First-principles data

Ba5TeSe4 (Immm); HSE06; computed band gap: 2.6 eV
Rb$_{2}$Y$_{2}$ZrSe$_{6}$ (C2/m); r2SCAN+rVV10; electron density of states mass: 1.2 m_e; effective density of conduction states at 300 K: 3.3e+19 per cm³; distance to the next conduction band: 0.25 eV; hole mass: 0.68 m_e; hole density of states mass: 1.5 m_e; effective density of valence states at 300 K: 4.8e+19 per cm³
SrMg$_{5}$Ga$_{2}$ (Immm); r2SCAN; mean Bader charge (Sr): 1.35 e; mean Bader charge (Mg): 1.09 e; mean Bader charge (Ga): -3.41 e
ThCdAsN (R-3m); r2SCAN; formation energy: -1.2 eV/atom
RbK2Hg2Br7 (rubidium potassium mercury bromide) (I4/mmm, #139); r2SCAN+rVV10; mean Bader charge (Rb): 0.88 e; mean Bader charge (K): 0.88 e; mean Bader charge (Hg): 0.75 e; mean Bader charge (Br): -0.59 e
K$_{2}$Ag$_{2}$PuSe$_{4}$ (C2/m); HSE06; computed least direct gap: 0.90 eV
SrAgScF$_{6}$ (P$\bar{3}$1c); r2SCAN shifted to the HSE06 gap; onset of direct absorption at 1 per μm: 6.49 eV; computed onset above band gap: 1.24 eV; onset of direct absorption at 10 per μm: 6.86 eV; direct absorption at 589 nm: 0.00 per μm; efficiency of an ideal solar cell 0.5 μm thick by direct absorption: 0.0 %
BaNi$_{4}$In$_{6}$ (I$\bar{4}$2m); r2SCAN; mean interband ε2 from 800 to 2500 nm: 32
Nb$_{2}$Co$_{2}$GaBi (I$\bar{4}$2d); r2SCAN; r2SCAN gap without the coupling: 1.10 eV
SrZn$_{2}$Al (Cmcm); r2SCAN; wavelength (dip in reflectance): 610 nm; reflectance (dip in reflectance): 52 %
La$_{2}$NiPt$_{3}$Si$_{4}$ (P$\bar{4}$m2); r2SCAN (remark: metallic, and in good metals electrons carry most of the heat); electronic thermal conductivity by Wiedemann Franz at 300 K: 15 W/(m K); bulk over shear modulus: 2.48; longitudinal sound speed: 4.85 km/s; transverse sound speed: 2.48 km/s; mean sound speed: 2.78 km/s; Debye temperature: 317 K; minimum lattice thermal conductivity: 0.80 W/(m K)
Ti$_{4}$Ni$_{2}$N (Fd$\bar{3}$m); r2SCAN; wavelength (dip in reflectance): 560 nm; reflectance (dip in reflectance): 46 %
tetragonal TaRu; r2SCAN; volume: 16 Å³/atom [measured: volume 15.79 Å³/atom (diffraction)]
Sr$_{2}$PdGe$_{2}$ (C2/m); r2SCAN; mean Bader basin volume (Sr): 20.4 Å³; mean Bader basin volume (Pd): 27.4 Å³; mean Bader basin volume (Ge): 30.7 Å³
GaPTeS3 (P1); r2SCAN+rVV10; hole mass (at 14° from [1−11]): 0.47 m_e; hole mass (at 8° from [1−1−1]): 1.1 m_e; hole mass (at 8° from [111]): 1.8 m_e
LaRuGa (Pnma); r2SCAN; mean Bader basin volume (La): 21.8 Å³; mean Bader basin volume (Ru): 22.2 Å³; mean Bader basin volume (Ga): 17.8 Å³